Computed values

r2SCAN run on (0001)-oriented Ge3As2Te6 surface (R-3m, rhombohedral) finished: ionization energy = 4.6 eV
the study of doping limits (r2SCAN, against HSE06's band edges) run on Sr6ZrO8 (Fm-3m) finished: n-type doping limit below the CBM = -0.05 eV, p-type doping limit above the VBM = 1.63 eV
the study of adsorption in the RPA (on RPBE's orbitals and structures) run on (110)-oriented Rh2SnSb surface (Pmc21, orthorhombic) finished: E_top − E_other for CO (RPA, most favorable other site) = -0.19 eV
HSE06 run on CsCrV2O7 (P2/c, monoclinic) finished: computed band-gap energy = 3.1 eV
r2SCAN+rVV10 run on CuHg2BSe4 (I-4) finished: G = 24 GPa, modulus of elasticity in tension = 65 GPa
r2SCAN+rVV10 run on Pd4Cu5Al (C2/m, monoclinic), spin-unpolarized finished: cell volume per atom = 13 Å³ per atom
PET-MAD run on Ca3Ga2P4 (C2/c, monoclinic), temperature: 1200 finished: thermal expansion anisotropy (α_max − α_min along the cell axes) from 300 K to 1200 K in MD with a universal potential = 9.2 10⁻⁶/K
r2SCAN run on (001)-oriented TmNbSi surface (P4/nmm, tetragonal) finished: electron work function = 2.5 eV
HSE06 run on CdZn3Se4 (P-43m, cubic) finished: computed band-gap energy = 2.0 eV; vs experiment: CdZn3Se4 (alloy, F-43m): band gap 2.46 eV (film, 15 K, photoluminescence)
r2SCAN run on Zr4BN2 (Cmmm, orthorhombic) finished: ΔHf = -1.4 eV per atom
r2SCAN+rVV10 run on OsSi4P4 (P1, triclinic) finished: mass density = 4.69 g/cc, energy relative to competing phases = -84 meV per atom, E_coh = 5.05 eV per atom
r2SCAN run on Sc6Pt5Ag (Immm, orthorhombic) finished: G = 38 GPa, modulus of elasticity in tension = 104 GPa